Within HSE03, a (11-20)-oriented surface of In₅P₂AsSb₂ (R3m) (t_film = 8.7 Å) is found to have a calculated band gap of 1.32 eV. RuCoSi2 (P21) was studied in DFT-PBE, where its lattice constant a equals 4.608 Å, its lattice constant b equals 4.611 Å, its lattice constant c equals 4.612 Å, its density equals 7.328 g/cm³, its mean distance to the nearest neighbour equals 2.343 Å and its β of the conventional cell equals 90.34 °. GdFeO3-type monostrontium ruthenate was studied in DFT-PBEsol, where its lattice constant a equals 5.499 Å, its lattice constant b equals 7.790 Å, its lattice constant c equals 5.526 Å, its density equals 6.642 g/cm³, its mean distance to the nearest neighbour equals 2.072 Å and its shortest distance between two atoms equals 1.979 Å. As measured, it has a = 5.532, b = 7.849, c = 5.573 Å (orthorhombic perovskite, Pnma setting, powder XRD, on the paper's own axes) and a density of 6.484 g/cm³ (orthorhombic). Ta incorporated on the Nb sublattice in TiNbN₂ (I4₁/amd) (25% Ta doping) was studied in WC, where its density of states within about 0.4 eV of the Fermi level equals 0.468 states/eV per atom. PtAu (P4/mmm) was studied in DFT-PBEsol (remark: doubtful), where its density of states within about 0.4 eV of the Fermi level equals 0.814 states/eV per atom. Within DFT-PBE, tetragonal tungstic oxide (P4/nmm) is found to have a volume of 14.3 Å³/atom. When it is measured, the volume is 13.83 Å³/atom (diffraction). Within PW91, a (11-20)-oriented surface of Cd₄HgTe₅ (R3m) (t_film = 4.6 Å) is found to have an ionization energy of 5.23 eV. Pt2NiCuAl4 (Amm2) was studied in DFT (r2SCAN), where its density of states within about 0.4 eV of the Fermi level equals 0.274 states/eV per atom. A (0 1 0)-oriented surface of zinc germanium dinitride (P2₁/c) (t_film = 15.9 Å) was studied in HSE06@PBE, where its ionization energy equals 6.84 eV. Sn₂SSe₃ (Cm) was studied in r2SCAN+D3(BJ) (remark: doubtful), where its mean electron effective mass equals 0.35 m_e. Mn₄Fe₈Co₃Ni (I4mm) was studied in DFT (r2SCAN), where its net magnetic moment equals 2.60 μB/atom. Within DFT (LDA), Sb₂Cl₃I₃ (P31m) is found to have a calculated band gap of 1.97 eV. Within r2SCAN+rVV10, GeBiSbTe4 (R3m) is found to have a formation energy of -0.15 eV/atom. Within PBE+D3, a slab model of the (110) surface of Ca₂SrPBi (~9 Å thick, indexed on the ordered crystal's axes) is found to have an electron affinity of 3.40 eV. A neutral Zr-on-Ti antisite defect (5-fold site) in Pb₃ZrTi₂O₉ (Pm) (30-atom simulation cell, with respect to the elemental phases) was studied in vdW-DF-cx, where its formation energy equals -0.43 eV. Within r2SCAN+D3(BJ), Cl incorporated on the S sublattice in 1T-hafnium disulphide (sublattice concentration 1/18) is found to have a substitution energy of -0.01 eV. SnGe₂O₆ (C2) was studied in B3LYP, where its calculated band gap equals 4.63 eV. Within DFT (LDA), Cd₄ZnHgTe₆ (Pm) (remark: doubtful: it includes the strain energy of another functional's geometry) is found to have an energy of mixing from Cd2HgTe3 and Cd2ZnTe3 in the Pm structure of 2.560 meV/atom. A (0 0 1)-oriented surface of Sr₂CuO₄ (I4/mmm) (t_film = 18.6 Å) was studied in PBE+D3(BJ), where its work function equals 3.73 eV. A (0001)-oriented surface of InC (P6₃/mmc) (t_film = 10.0 Å) was studied in DFT (r2SCAN) (remark: doubtful: it includes the strain energy of another functional's geometry), where its surface energy equals 0.50 J/m2. Within DFT-PBEsol, the (100) surface of NaCuSe (P4/nmm) (8.1 Å film) is found to have an ionization energy of 3.43 eV. Al₂ZrO₅ (Cmcm) was studied in DFT (r2SCAN), where its mean electron effective mass equals 1.49 m_e. Within DFT (LDA), a (0 0 1)-oriented surface of C54 titanium disilicide (t_film = 8.6 Å) is found to have a density of states within about 0.2 eV of the Fermi level of 0.773 states/eV per atom. Within rev-vdW-DF2, a sheet of GeSb2Te4 (R3m) (1 layer) (remark: doubtful) is found to have an electron affinity of 4.94 eV. Within PET-MAD-S 1.6 (machine-learned potential), a (11-20)-oriented surface of SnSiGe₂ (P3m1) (H-terminated 6.1 Å slab) is found to have a surface energy relative to the bulk and H2 molecules of 0.381 J/m². GeBi₂Sb₂Te₇ (P3m1) was studied in DFT (LDA), where its calculated gap between filled and empty levels equals 0.152 eV. A neutral Zn vacancy in Hg₃ZnSe₂Te₂ (P1) (32-atom supercell) was studied in DFT (r2SCAN), where its mean outward shift of the defect site's first shell of neighbours equals -0.067 Å and its largest shift of a host atom equals 0.275 Å. MgZnSSe (P3m1) was studied in DFT-PBEsol, where its elastic constant C44 equals 16.76 GPa, its Poisson's ratio (Hill average) equals 0.345, its longitudinal speed of sound in a polycrystal equals 4.885 km/s, its transverse speed of sound in a polycrystal equals 2.374 km/s and its elastic Debye temperature equals 281.1 K. A neutral H interstitial in Li₂PdH₄ (I4/mmm) (28-atom simulation cell, with respect to the elemental phases) was studied in vdW-DF-C09 (remark: doubtful: it includes the strain energy of another functional's geometry), where its formation energy equals 1.05 eV. A (11-20)-oriented surface of RuNi (R-3m) (t_film = 6.6 Å) was studied in DFT-PBE, where its density of states within about 0.2 eV of the Fermi level equals 1.850 states/eV per atom. Within DFT-PBEsol, a (1 1 0)-oriented surface of cubic diamond (carbon) (H-terminated 15.1 Å slab) is found to have an electron affinity of 0.94 eV. A (1 0 0)-oriented surface of InAl₂Sb₃ (I-4m2) (t_film = 8.9 Å) was studied in DFT (r2SCAN), where its ionization energy equals 4.97 eV.